Calculated properties

Calculations on a neutral Ne interstitial (Ne<sub>i</sub>) in CaInVF<sub>6</sub> in P312, trigonal (27 atoms per supercell) with HSE06 (remark: doubtful) yield a computed widest DOS gap near the Fermi level E<sub>F</sub> of 3.237 eV.
With PBEsol, we obtain for a Cd substitutional on Al (Cd<sub>Al</sub>) (site 1 of 6) in RuCu<sub>3</sub>Al<sub>6</sub> in P3m1, trigonal (site fraction 1/18) a near-Fermi-level density of states (DOS, window half-width ≈ 0.4 eV) of 0.235 states/eV per atom.
Calculations on Ti<sub>2</sub>Si<sub>3</sub> in Fmmm, orthorhombic with HSE06 yield a near-Fermi-level density of states (DOS, window half-width ≈ 0.4 eV) of 0.248 states/eV per atom.
With HSE06, we obtain for a La substitutional on Sr (La<sub>Sr</sub>) (4-fold site) in Sr<sub>5</sub>Ge<sub>3</sub> in I4/mcm, tetragonal (doped with 5% lanthanum) (remark: doubtful: the average over energy may be far from the value at the Fermi level itself, and can even change the other way) a near-Fermi-level density of states (DOS, window half-width ≈ 0.4 eV) of 0.221 states/eV per atom.
Calculations on a slab cut parallel to the (101) plane of CaCl<sub>2</sub> (approximately 14 Å thick) with TM yield an electron affinity χ of 2.06 eV.
Calculations on CsKO<sub>8</sub>Br<sub>2</sub> in R-3m, rhombohedral with PBEsol yield a Hill shear modulus of 4.67 GPa, a VRH Young's modulus of 12.56 GPa, a C11 of 20.29 GPa, a C12 of 9.13 GPa, a C13 of 11.63 GPa and a C33 of 17.27 GPa.
Calculations on Pd<sub>2</sub>Cu<sub>2</sub>Sn in C2/m, monoclinic with PET-MAD-S 1.6 (machine-learned potential) yield a mean atomic volume of 14.8 Å^3/atom.
Calculations on a (001) film of TaPt2 (about 10 Å thick, with Ag for the outermost Pt) with BEEF-vdW yield a computed band gap E<sub>g</sub> of 0.00 eV.
With r2SCAN, we obtain for Li9Sb2As in Immm a computed band gap E<sub>g</sub> of 1.17 eV.
Calculations on the Ta<sub>3</sub>Te<sub>4</sub>(0001) surface in P6<sub>3</sub>/m, hexagonal (slab thickness = 7.1 Å) with HSE06 (remark: doubtful: it includes the strain energy of another functional's geometry) yield a surface energy γ of 0.84 J/m2.
Calculations on the (100) surface of CaZn2GaAl in I-4m2 (8.1 Å film) with r2SCAN (remark: doubtful) yield a workfunction of 3.90 eV.
Calculations on BaScIrO<sub>6</sub> in P312, trigonal with r2SCAN yield an enthalpy of formation of -2.08 eV/atom.
With HSE06, we obtain for the Rb<sub>2</sub>TeSe<sub>2</sub>(110) surface in Cmc2<sub>1</sub>, orthorhombic (slab thickness = 19.0 Å) a computed smallest valence-to-conduction band gap at the same k-point of 1.790 eV.
With LDA, we obtain for a Br substitutional on S (Br<sub>S</sub>) in Ga<sub>2</sub>S<sub>2</sub>Te in I4<sub>1</sub>md, tetragonal (site fraction 1/12) a computed widest DOS gap near the Fermi level E<sub>F</sub> of 1.521 eV and a computed electronic gap between occupied and empty levels of 0.000 eV.
Calculations on the Sr<sub>2</sub>Pd(101) surface in I4/mcm, tetragonal (slab thickness = 5.1 Å) with PBEsol yield a workfunction of 2.52 eV.
Calculations on a neutral Ar interstitial (Ar<sub>i</sub>) in AlAsSe<sub>3</sub> in C2/m, monoclinic (30 atoms per supercell) with TASK yield a computed widest DOS gap near the Fermi level E<sub>F</sub> of 1.705 eV and a computed electronic gap between occupied and empty levels of 1.705 eV.
Calculations on K<sub>2</sub>LiBO<sub>3</sub> in C2, monoclinic with r2SCAN yield an a of 8.716 Å, a cell length b of 6.062 Å and a length of lattice vector c of 7.330 Å.
Calculations on Pt substituting for Ni (site 2 of 2) in Ni3V2O8 in Cmce (1 in 6) with GW (G₀W₀@r2SCAN) (remark: doubtful) yield a computed widest DOS gap near the Fermi level E<sub>F</sub> of 1.585 eV. Measurements on undoped Ni3V2O8 (Kagome staircase, commensurate antiferromagnetic state, Cmce) find a band gap of 2.35 eV (single crystal, 1.6 K, optical absorption).
Calculations on a neutral O monovacancy (V<sub>O</sub>) in CsTe<sub>2</sub>O<sub>6</sub> in Fd-3m, cubic (36 atoms per supercell) with mBEEF yield a near-Fermi-level density of states (DOS, window half-width ≈ 0.4 eV) of 0.047 states/eV per atom.
With PBEsol, we obtain for the In<sub>3</sub>PAs<sub>2</sub>(100) surface in I-4m2, tetragonal (slab thickness = 4.3 Å) an electron affinity χ of 3.66 eV.
With HSE06, we obtain for GdPt<sub>2</sub>Si<sub>2</sub> in P4/nmm, tetragonal a computed band gap E<sub>g</sub> of 0.00 eV.
Calculations on Ba<sub>2</sub>CaFeSe<sub>6</sub> in C2/m, monoclinic with PBEsol yield a mean atomic volume of 27.2 Å^3/atom.
Calculations on a neutral F interstitial in Cs2IrF6 in Fm-3m (36-atom cell, from the pure elements) with r2SCAN+D3(BJ) (remark: doubtful: it includes the strain energy of another functional's geometry) yield a defect formation enthalpy ΔH<sub>f</sub> of -0.49 eV.
With HSE06, we obtain for rock salt SnTe in Fm-3m, cubic a computed widest DOS gap near the Fermi level E<sub>F</sub> of 0.236 eV and a computed electronic gap between occupied and empty levels of 0.236 eV. Measurements on it find a band gap of 0.3 eV (rock-salt, 0 K, direct).
With HSE06, we obtain for Ca<sub>2</sub>PdAl<sub>3</sub> in P6<sub>3</sub>/mmc, hexagonal (remark: doubtful: it includes the strain energy of another functional's geometry) an enthalpy of formation of -0.61 eV/atom.
Calculations on the (001) surface of MgV4S8 in F-43m (9.7 Å film) with HLE16 yield an ionization potential (IP) of 7.46 eV.
With PBEsol, we obtain for CaMg<sub>2</sub>Co<sub>9</sub> in R-3m, rhombohedral an a of 4.827 Å and a length of lattice vector c of 23.19 Å.
Calculations on the (001) surface of Rb2MgCl2Br2 in I4/mmm (8.4 Å film) with SCAN yield an ionization potential (IP) of 6.37 eV.
With PBEsol, we obtain for In<sub>5</sub>GaP<sub>2</sub>Sb<sub>4</sub> in Cm, monoclinic (remark: doubtful: it relaxed to a cell whose proportions differ from the given one's by over 8%) a near-Fermi-level density of states (DOS, window half-width ≈ 0.4 eV) of 0.066 states/eV per atom.
With r2SCAN, we obtain for a (10-10) film of FeGa2Al6 (about 12 Å thick (on the ordered crystal's own axes)) a computed band gap E<sub>g</sub> of 0.00 eV.
Calculations on the MnNiSe<sub>2</sub>(10-10) surface in P-3m1, trigonal (slab thickness = 9.4 Å) with r2SCAN yield a near-Fermi-level density of states (DOS, window half-width ≈ 0.2 eV) of 0.675 states/eV per atom, a spin polarisation of the electronic states near the Fermi level of -8.25 % and a max. atomic spin moment m<sub>s</sub> of 4.530 μB.
Calculations on TlO<sub>3</sub>Br in R3m, rhombohedral with r2SCAN (remark: doubtful) yield a length of lattice vector c of 8.174 Å. Measurements on it find a = 6.149, c = 8.049 Å (KBrO3 type).